Computed values

At the PBEsol level, K₂TiCl₆ (P-3m1) shows a mean electronic relative permittivity of 3.601, a long-wavelength refractive index (mean over directions) of 1.898 and a birefringence (extraordinary less ordinary index) of -0.021.
According to PBEsol, Tl₂H₂I₃Br (Fmm2) has a mean electronic relative permittivity of 5.687 and a long-wavelength refractive index (mean over directions) of 2.385.
At the PBEsol level, SnO2 (Ibam) shows a mean electronic relative permittivity of 3.877 and a long-wavelength refractive index (mean over directions) of 1.969. In the lab, SnO2 (P42/mnm) shows an electronic permittivity of 4.05 (average over crystal directions) and a refractive index of 1.997 (at 589 nm).
According to PBEsol, KAgBr₂ (P4/nmm) has a mean electronic relative permittivity of 3.639, a long-wavelength refractive index (mean over directions) of 1.908 and a birefringence (extraordinary less ordinary index) of -0.091.
At the PBEsol level, ZnIn₂Te₄ (P-42m) (remark: doubtful) shows a mean electronic relative permittivity of 10.81 and a long-wavelength refractive index (mean over directions) of 3.288.
According to r2SCAN, Cd₂AlAsN₄ (Pmn2₁) (remark: doubtful) has a mean electronic relative permittivity of 5.813 and a long-wavelength refractive index (mean over directions) of 2.411.
At the r2SCAN level, Ba₂BiInS₅ (Cmc2₁) shows a mean electronic relative permittivity of 6.140 and a long-wavelength refractive index (mean over directions) of 2.478.
According to PBEsol, TlHCl (I4/mmm) has a mean electronic relative permittivity of 3.469 and a long-wavelength refractive index (mean over directions) of 1.863.
At the PBEsol level, Na₂YAgIBr₅ (P1) shows a mean electronic relative permittivity of 3.485 and a long-wavelength refractive index (mean over directions) of 1.867.
According to r2SCAN, Ag₃SeF (R3) (remark: doubtful) has a mean electronic relative permittivity of 7.585 and a long-wavelength refractive index (mean over directions) of 2.754.
At the PBEsol level, Rb2MgGeTe4 (I-42m) (-1.6% biaxial strain in the (100) plane) (remark: doubtful) shows a mean electronic relative permittivity of 7.268 and a long-wavelength refractive index (mean over directions) of 2.696.
At the r2SCAN+D4 level, ordered Ga₀.₂₅Al₀.₇₅As (Pmm2) shows a mean electronic relative permittivity of 8.858 and a long-wavelength refractive index (mean over directions) of 2.976. In experiments on Ga0.25Al0.75As (alloy, F-43m), the refractive index is 3.08 (film, at 1310 nm, m-line grating coupling).
At the r2SCAN level, LiHg₂BSe₄ (I-4) (biaxial ε∥ = +1.5%, (001) plane) (remark: doubtful) shows a mean electronic relative permittivity of 8.632 and a long-wavelength refractive index (mean over directions) of 2.938.
At the r2SCAN level, KGaBr3 (C2/m) (on the lattice of RbGaBr3) shows a mean electronic relative permittivity of 2.800 and a long-wavelength refractive index (mean over directions) of 1.673.
According to r2SCAN, KHO (P2₁) has a mean electronic relative permittivity of 2.366 and a long-wavelength refractive index (mean over directions) of 1.538. In experiments on KHO (P21/m), the refractive index is 1.492 (at 589 nm, middle principal value).
According to r2SCAN+D3(BJ), CaZnO₂ (P3₁21) has a mean electronic relative permittivity of 3.630, a long-wavelength refractive index (mean over directions) of 1.905 and a birefringence (extraordinary less ordinary index) of 0.005.
According to PBEsol, BaSrPb₄Te₆ (C2/m) (uniaxial [010] strain of -2.4%) (remark: doubtful) has a mean electronic relative permittivity of 15.94 and a long-wavelength refractive index (mean over directions) of 3.992.
According to PBEsol, MgGa₂Te₄ (I-4) has a mean electronic relative permittivity of 9.280 and a long-wavelength refractive index (mean over directions) of 3.046.
According to PBEsol, AgCuAl₂Te₄ (I-4) (biaxial ε∥ = +2%, (100) plane) (remark: doubtful) has a mean electronic relative permittivity of 9.895 and a long-wavelength refractive index (mean over directions) of 3.146.
According to r2SCAN+D4, Li₆Au₂IBr₃ (C2) has a mean electronic relative permittivity of 4.805 and a long-wavelength refractive index (mean over directions) of 2.192.
According to PBEsol, Lu₄Te₃SeS₃ (C2) (remark: doubtful) has a mean electronic relative permittivity of 9.992 and a long-wavelength refractive index (mean over directions) of 3.161.
According to r2SCAN, KCa₂InCl₆ (R3) (cell parameters taken from KCa₂InBr₆) has a mean electronic relative permittivity of 2.588, a long-wavelength refractive index (mean over directions) of 1.609 and a birefringence (extraordinary less ordinary index) of -0.005.
At the PBEsol level, Ba₂NF (R-3m) (under 2 GPa) (remark: doubtful) shows a mean electronic relative permittivity of 5.474 and a long-wavelength refractive index (mean over directions) of 2.340.
According to SG4, Sr₃CaS₃O (P4/mmm) has a mean electronic relative permittivity of 4.881, a long-wavelength refractive index (mean over directions) of 2.209 and a birefringence (extraordinary less ordinary index) of 0.001.